According to PBE+D3, CuFeS2 (I-42d) (remark: D3 may have made this false; without LO-TO splitting) has a highest-frequency Γ mode without LO–TO splitting of 385 cm⁻¹.
At the vdW-DF3-opt2 level, BiMnO3 (C2/c) (remark: without LO-TO splitting) shows a highest-frequency Γ mode without LO–TO splitting of 523 cm⁻¹. In the lab, it shows a highest zone-centre phonon of 628 cm⁻¹ (monoclinic distorted perovskite, single crystal, 10 K, infrared reflectivity).
According to HSEsol, rock-salt europium(II) selenide (remark: without LO-TO splitting) has a highest-frequency Γ mode without LO–TO splitting of 127 cm⁻¹. Measurements on EuSe (Fm-3m) find a zone-centre TO phonon of 130 cm⁻¹ (cubic, 4.2 K, Raman scattering).
At the MS2 level, indium(III) antimonide-I (remark: without LO-TO splitting) shows a highest-frequency Γ mode without LO–TO splitting of 172 cm⁻¹. When it is measured, the highest zone-centre phonon is 180 cm⁻¹ (zinc blende, Raman spectroscopy).